First-principles data

formula	symmetry	system	functional	remark	result	measured
SnGeSSe	Pm, monoclinic	nanosheet, 2-layer	HSE06@PBE	-	theoretical bandgap 1.28 eV	-
WMoN (110)	I4_1md, tetragonal	d_slab = 6.0 Å	MACE-MPA-0 (machine-learned potential)	-	γ_surf 2.32 J/m²	-
L12 LaPd3 (111)	-	d_slab = 7.2 Å	PET-OMat-S (machine-learned potential)	-	γ_surf 1.00 J/m²	-
ZrTiTe2Se2	-	nanosheet	DFT-PBE	-	ΔHf -0.99 eV per atom	-
rocksalt tin(II) selenide (001)	-	d_slab = 9.0 Å	DFT-r2SCAN	-	electron affinity (EA) 3.74 eV	SnSe (orthorhombic (GeS-type, Pnma)): electron affinity = 4.03 eV ((100) face, photoemission plus optical absorption)
TaNbN2	C2, monoclinic	-	DFT-PBE	-	average distance between N and its 6 nearest neighbours 2.239 Å	-
AlN (aluminium nitride)	-	(10-10) slab, d_slab = 10.8 Å	PBE+D3(BJ)	-	ionization potential (IP) 5.71 eV	AlN (P63mc): ionisation energy = 9.5 eV (air-exposed epitaxial film, unchanged after sputter and anneal, synchrotron ARUPS)
Ga3P2As (11-20)	P3m1, trigonal	d_slab = 7.8 Å	DFT-PBEsol	-	ionization potential (IP) 5.21 eV	-
RuTi	-	(110) film, about 9 Å thick, with Ta for the outermost Ti	DFT-PBE	-	electron work function 4.69 eV	-
MnIn2TiO6	P-6m2, hexagonal	-	DFT (LDA)	-	cell parameter a 3.317 Å; c-axis lattice parameter 11.93 Å	-
SiGe	Pmma, orthorhombic	substitutional Ga on the Ge site (GaGe) (next to 2 Ge and 2 Si), site fraction 1/16	DFT-PBE	-	energy of substitution 0.42 eV	-
Al2PAs	P3m1, trigonal	substitutional Hg on the Al site (HgAl) (next to 3 As and 1 P), site fraction 1/18	DFT-PBEsol	-	cell parameter a 3.935 Å; c-axis lattice parameter 6.531 Å; average nearest-neighbor distance at the 4-coordinate dopant site 2.572 Å; lattice volume change on a per-atom basis 0.883 %	-
BaSi2	P6/mmm	(11-20) surface, 10.2 Å film	DFT-PBEsol	-	electron work function 3.13 eV	-
Au2InGa2	P6_3/mmc, hexagonal	neutral Au-on-In antisite (AuIn), 30 atoms/cell	optB86b-vdW	-	DOS within ~0.4 eV of EF 0.356 states/eV per atom	-
RuNiAl2	P4/mmm, tetragonal	-	DFT-PBE	doubtful: it includes the strain energy of another functional's geometry	ΔHf -0.67 eV per atom	-
AuPdSn2 (11-20)	P-3m1, trigonal	d_slab = 6.3 Å	PET-OMat-S (machine-learned potential)	-	γ_surf 0.65 J/m²	-